Simulation summary

With SevenNet-0 (machine-learned potential), we obtain for ordered CdSe₀.₅S₀.₅ in P4̄m2 (-0.75% biaxial strain parallel to (001)) (remark: without LO-TO splitting) a highest-frequency Γ mode without LO–TO splitting of 233 1/cm.

With DFT-LDA, we obtain for GaNO4 in I-4 (remark: without LO-TO splitting) a highest-frequency Γ mode without LO–TO splitting of 936 1/cm.

Calculations on rutile SnO₂ (+2.4% biaxial strain parallel to (001)) with PET-OMat-S+D3(BJ) (machine-learned potential) (remark: without LO-TO splitting) yield a highest-frequency Γ mode without LO–TO splitting of 682 1/cm. As measured, unstrained SnO2 (rutile, P42/mnm) has a highest zone-centre phonon of 776 cm⁻¹ (B2g Raman).

Calculations on ZrN in Fm3̄m (in the InN lattice) with DFT (PBEsol) (remark: without LO-TO splitting) yield a highest-frequency Γ mode without LO–TO splitting of 441 1/cm.

With DFT (PBEsol), we obtain for RhPt in R3̄m (remark: without LO-TO splitting) a highest-frequency Γ mode without LO–TO splitting of 233 1/cm.

With rigid-ion Morse (force field), we obtain for TiSiO4 in Cmmm (-1.6% biaxial strain in the (010) plane) (remark: without LO-TO splitting) a highest-frequency Γ mode without LO–TO splitting of 983 1/cm.

With PET-OMat-S (machine-learned potential), we obtain for a 2D slab of NbSSe (+1% equibiaxial in-plane strain) (remark: without LO-TO splitting) a highest-frequency Γ mode without LO–TO splitting of 341 1/cm.

With PET-OMat-S (machine-learned potential), we obtain for rocksalt NbC (+2.25% biaxial strain parallel to (001)) (remark: without LO-TO splitting) a highest-frequency Γ mode without LO–TO splitting of 510 1/cm. As measured, unstrained NbC (Fm-3m) has a zone-centre TO phonon of 17 THz (zone-centre optical mode, TO and LO not distinguished).

Calculations on ordered CdS₀.₅Te₀.₅ in P3m1 (+4.5% biaxial strain parallel to (0001)) with Stillinger-Weber (force field) (remark: without LO-TO splitting) yield a highest-frequency Γ mode without LO–TO splitting of 324 1/cm.

With PBE+D3(BJ), we obtain for BeBr2 in Ibam (-1.5% uniaxial strain along [001]) (remark: without LO-TO splitting) a highest-frequency Γ mode without LO–TO splitting of 596 1/cm. In the lab, unstrained BeBr2 (Ibam) shows a highest zone-centre phonon of 585 cm⁻¹ (powder, Raman spectroscopy).

With PET-OMat-S (machine-learned potential), we obtain for LiNa₂CuS₂ in P6̄m2 (remark: without LO-TO splitting) a highest-frequency Γ mode without LO–TO splitting of 491 1/cm.

Calculations on Ca₂ZrTiO₆ in P4mm with DFT (PBE) (remark: without LO-TO splitting) yield a highest-frequency Γ mode without LO–TO splitting of 793 1/cm.

With DFT (PBEsol), we obtain for chalcopyrite ZnSiAs₂ (remark: without LO-TO splitting) a highest-frequency Γ mode without LO–TO splitting of 390 1/cm.

With PET-OMAD-S (machine-learned potential), we obtain for V₃CB₂ in Amm2 (remark: without LO-TO splitting) a highest-frequency Γ mode without LO–TO splitting of 1119 1/cm.

Calculations on BaPbTi₂O₆ in P4/mmm (P = 5 GPa) with DFT (PBEsol) (remark: without LO-TO splitting) yield a highest-frequency Γ mode without LO–TO splitting of 717 1/cm.

With PBE+D3(BJ), we obtain for 3R-MoSe2 in R3m (+2% biaxial strain in the (0001) plane, other dimensions held) (remark: without LO-TO splitting) a highest-frequency Γ mode without LO–TO splitting of 339 1/cm. Experiment gives MoSe2 (2H, P63/mmc) a highest zone-centre phonon of 353 cm⁻¹ (few layers, film, 2 layers, 300 K, confocal Raman).

Calculations on Lu₂YN₃ in Immm with r2SCAN meta-GGA (remark: without LO-TO splitting) yield a highest-frequency Γ mode without LO–TO splitting of 521 1/cm.

Calculations on LiPbBi in F4̄3m with revPBE (remark: without LO-TO splitting) yield a highest-frequency Γ mode without LO–TO splitting of 150 1/cm.

Calculations on ordered In₀.₅Sc₀.₅N in C2/m with PET-OMat-S (machine-learned potential) (remark: without LO-TO splitting) yield a highest-frequency Γ mode without LO–TO splitting of 565 1/cm.

With SevenNet-0 (machine-learned potential), we obtain for a 2D slab of GeTe (remark: without LO-TO splitting) a highest-frequency Γ mode without LO–TO splitting of 145 1/cm.

With DFT (PBEsol), we obtain for Ga4AsN3 in P-43m (remark: without LO-TO splitting) a highest-frequency Γ mode without LO–TO splitting of 517 1/cm.

Calculations on isoferroplatinum (Pt₃Fe) with MACE-MPA-0 (machine-learned potential) (remark: not the ground state; without LO-TO splitting) yield a highest-frequency Γ mode without LO–TO splitting of 184 1/cm.

With MACE-MPA-0+D3(BJ) (machine-learned potential), we obtain for Al4TeSe2S in P3m1 (remark: without LO-TO splitting) a highest-frequency Γ mode without LO–TO splitting of 417 1/cm.

Calculations on ordered KCl₀.₅Br₀.₅ in R3̄m (-3% (0001) biaxial strain, out-of-plane dimension fixed) with MACE-MPA-0+D3(BJ) (machine-learned potential) (remark: without LO-TO splitting) yield a highest-frequency Γ mode without LO–TO splitting of 163 1/cm.

Calculations on WC-type MoN in P-6m2 with DFT (PBEsol) (remark: without LO-TO splitting) yield a highest-frequency Γ mode without LO–TO splitting of 510 1/cm.

Calculations on ordered Cd₀.₅Zn₀.₅Se in Pmn2₁ with DFT (PBE) (remark: without LO-TO splitting) yield a highest-frequency Γ mode without LO–TO splitting of 201 1/cm.

Calculations on Pb2ZrTiO6 in P4mm (-1.2% biaxial strain in the (001) plane) with PET-OMat-S (machine-learned potential) (remark: without LO-TO splitting) yield a highest-frequency Γ mode without LO–TO splitting of 812 1/cm.

Calculations on WMo₂ in P3̄m1 (-1% biaxial strain parallel to (0001)) with EAM (force field) (remark: without LO-TO splitting) yield a highest-frequency Γ mode without LO–TO splitting of 262 1/cm.

With DFT (PBEsol), we obtain for Ga₃As₂Sb in Imm2 (-2% biaxial strain parallel to (100)) (remark: without LO-TO splitting) a highest-frequency Γ mode without LO–TO splitting of 278 1/cm.

With PET-OMat-S (machine-learned potential), we obtain for CaCrCl₅ in C2/c (remark: without LO-TO splitting) a highest-frequency Γ mode without LO–TO splitting of 325 1/cm.

Calculations on a 2D slab of ZrS₂ with MACE-MPA-0 (machine-learned potential) (remark: without LO-TO splitting) yield a highest-frequency Γ mode without LO–TO splitting of 312 1/cm.

With SevenNet-0 (machine-learned potential), we obtain for SrTi₂HfO₆ in R32 (remark: without LO-TO splitting) a highest-frequency Γ mode without LO–TO splitting of 639 1/cm.